Computed values

| Crystal | Space group | System | Functional | Remark | V/N [A^3/atom] | experimental value |
|---|---|---|---|---|---|---|
| rock-salt PbSe | Fm-3m | at 2 GPa | PBEsol | - | 27.5 | PbSe (Fm-3m) at ambient pressure: volume 28.71 Å³/atom (diffraction) |
| La3LuPt4Sn2 | Amm2 | - | r2SCAN | - | 23.9 | - |
| Ba2FePbO6 | Fm-3m | - | PBEsol+U | not the ground state | 13.8 | - |
| Ca2Ga2O5 | Ima2 | +1.2% [010] uniaxial strain | r2SCAN | - | 12.2 | - |
| Nb2Ni | Cmmm | Cmmm ordered phase | optPBE-vdW | - | 15.8 | - |
| titanium monosulphide | P-6m2 | at p = 16 GPa | GFN1-xTB (tight binding) | - | 13.9 | TiS (R-3m) at ambient pressure: volume 14.86 Å³/atom (diffraction) |
| Ag3PTe4 | P-43m | - | PBEsol | - | 29.6 | - |
| smithsonite (zinc(II) carbonate) | R-3c | - | PET-MAD-S 1.6 (machine-learned potential) | - | 9.3 | volume 9.39 Å³/atom (diffraction) |
| Ti4PbSb | P-6m2 | - | PBEsol | - | 18.0 | - |
| CoNiCu | P3m1 | at p = 12 GPa | EAM (force field) | - | 10.6 | - |
| Mn4FeRu3Ni4Ga4 | P-43m | - | MACE-MPA-0 (machine-learned potential) | - | 12.9 | - |
| CuRuAl12 | R-3 | - | PBEsol | - | 15.2 | - |
| Cs2ScAgCl6 | Fm-3m | - | PBEsol | - | 27.5 | - |
| MnPt3Ni4 | P4/mmm | - | r2SCAN | not the ground state; doubtful | 12.9 | - |
| CGSe | Ibam | - | rev-vdW-DF2 | - | 21.8 | CuGaSe2 (I-42d): volume 21.76 Å³/atom (293 K, diffraction) |
| cubic perovskite RbUO3 | - | - | SevenNet-l3i5 (machine-learned potential) | - | 16.6 | volume 16.15 Å³/atom (diffraction) |
| La5ZnPb3 | P63/mcm | biaxially strained by +0.8% in the (0001) plane | PET-OMAD-S (machine-learned potential) | - | 31.0 | - |
| TlFeSe2 | C2/m | - | MACE-MPA-0 (machine-learned potential) | not the ground state | 25.5 | volume 25.75 Å³/atom (diffraction) |
| Pt4CoNiCu8 | P2/m | - | PBEsol | - | 12.6 | - |
| CaCu2Al | R-3m | - | LDA | - | 18.2 | - |
| C18H16N4O2 | P-1 | - | HSE06+D3(BJ) | - | 9.1 | volume 9.82 Å³/atom (293 K, diffraction) |
| Mg3Hg5S8 | R3m | at p = 1 GPa | PBEsol | - | 24.0 | - |
| C4H3OsO4P | Cc | - | r2SCAN+rVV10 | - | 14.0 | - |
| Co3P2O8 | P-1 | - | MACE-MPA-0 (machine-learned potential) | - | 11.9 | Co3P2O8 (P21/c): volume 11.17 Å³/atom (diffraction) |